Computed values

## K$_2$O (Pnma)
HSE06 results
calculated energy gap: 3.67 eV

## KTl$_2$TaSe$_4$ (I$\bar{4}$2m), same cell size and shape as RbTl$_2$TaSe$_4$
DD-r²SCANH results
calculated energy gap: 3.21 eV

## Si$_{13}$C (Imm2)
HSE06 results
calculated energy gap: 0.45 eV

## BaSrTa$_2$O$_6$ (P4/mmm)
r²SCAN results
calculated energy gap: 0.00 eV

## BaCu2O2 (I41/amd), on the lattice of SrCu2O2
GW (G0W0@r²SCAN) results
calculated energy gap: 1.89 eV

## β-InSe, +2% strain applied along the [0001] axis
evGW@r²SCAN results
calculated energy gap: 1.72 eV
observed: unstrained InSe (P63/mmc): band gap = 1.34 eV (12 K, photoluminescence)

## C6F4I2 (P21/c), at 0.5 GPa
HSE06+D3 results
calculated energy gap: 4.03 eV

## Mn2Al (I4/mmm), +0.5% biaxial strain in the (110) plane
PBEsol results
calculated energy gap: 0.00 eV

## In$_5$SbAlN$_7$ (R3m)
r²SCAN results
calculated energy gap: 0.00 eV

## body-centered cubic Ag, +3.6% strain applied along the [001] axis
HSE12s results
calculated energy gap: 0.00 eV
observed: unstrained Ag (Fm-3m): band gap = 0 eV (a metal, no gap)

## BAlN$_2$ (Pca2$_1$), +3% (001) biaxial strain
LDA results
calculated energy gap: 3.99 eV

## HfPdMnGa (F$\bar{4}$3m)
HSE06 results
calculated energy gap: 0.00 eV